First-principles data

compound & symmetry & system & expt. & theory & remark & result \\
\hline
LiMg$_{2}$InTe$_{4}$ & I-42m & - & - & r2SCAN+rVV10 & - & volume 33.1 Å³/atom \\
MgAl$_{10}$O$_{16}$ & Cm & - & - & r2SCAN & - & formation energy -3.22 eV/atom \\
BaIn & Cmcm & (010) surface & - & r2SCAN+rVV10 & - & work function 2.23 eV \\
Pd$_{3}$Zn & P4/mmm & - & - & r2SCAN & - & bulk modulus 171 GPa \\
ZrNi4Pt & F-43m & (210) surface & - & r2SCAN & - & surface energy 2.50 J/m2 \\
zinc-blende AlP & F-43m & - & density = 2.38 g/cm³ (298 K) & vdW-DF3-opt2 & - & density 2.33 g/cm³; energy above competing phases -487 meV/atom \\
Sr$_{2}$MnHfO$_{6}$ & I4/m & - & - & r2SCAN+U & - & free path beyond which half of the heat is carried at 300 K by the Boltzmann equation in r2SCAN+U 3.0 nm; share of the heat-carrying phonons' scattering that is by four-phonon collisions at 300 K by the Boltzmann equation in r2SCAN+U 15.6 % \\
La2Pd21P6 & Fm-3m & - & - & r2SCAN & - & bulk modulus 164 GPa \\
Zr3SiO8 & I-42m & - & - & a calculation of effective masses (r2SCAN on HSE06's structure, without spin-orbit coupling) & - & distance from the electrons' edge to the other spin's 0.00 eV; electrons' distance to the next band at their edge 0.14 eV; holes' least distance to the next band, among the states near their edge 0.00 eV; hole mass in the lightest direction 2.38 mₑ; hole mass in the heaviest direction 2.97 mₑ; distance from the holes' edge to the other spin's 0.00 eV \\
TiV$_{2}$C$_{3}$ & P-3m1 & - & - & r2SCAN & - & resistivity at 300 K 49.0 μΩ cm \\
Pt$_{4}$Au$_{5}$ & I4/mmm & (211) face & - & r2SCAN+rVV10 & - & surface energy 1.80 J/m2 \\
Sr2CoN2 & I4/mmm & - & - & r2SCAN & - & volume 18.6 Å³/atom \\
Ag$_{2}$SiS$_{3}$ & P2$_{1}$/c & - & - & G0W0 from r2SCAN, with spin-orbit coupling where it matters, at 300 K & - & density-of-states mass of the electrons by G0W0 0.25 mₑ \\
NbGeH & P-6m2 & - & - & r2SCAN & - & volume 12.3 Å³/atom \\
Ca$_{5}$Sn$_{2}$As$_{6}$ & Pbam & gap: G0W0, wavelength: 248, period: 100, width: 30, height: 150 & - & Meep, on r2SCAN with the gap of G0W0 from r2SCAN & - & wire-grid extinction ratio at 248 nm 35.0 dB; wire-grid transmittance at 248 nm 45 % \\
neodymium sesquioxide & Ia-3 & - & highest zone-centre phonon = 539 cm⁻¹ (powder, Raman) & r2SCANh & without LO-TO splitting & highest zone-center phonon 555 cm-1 \\